At the DFT-r2SCAN level, monoclinic Hf4 O4 Ti1 Zr3 (space group Cm) shows an average volume per atom of 15.2 A^3/atom. At the DFT-HSE06 level, monoclinic Ag2 Ge1 S3 (space group Cc) shows an average volume per atom of 22.5 A^3/atom. In experiments on Ag2 Ge1 S3 (Cmc21), the volume is 22.06 Å³/atom (diffraction). At the DFT-HSE06 level, monoclinic Ge1 Mg2 O8 Sn2 (space group C2/m) shows an average volume per atom of 11.7 A^3/atom. At the DFT-HSE06 level, monoclinic Ir2 S1 Sb2 Se1 (space group P21) shows an average volume per atom of 19.1 A^3/atom.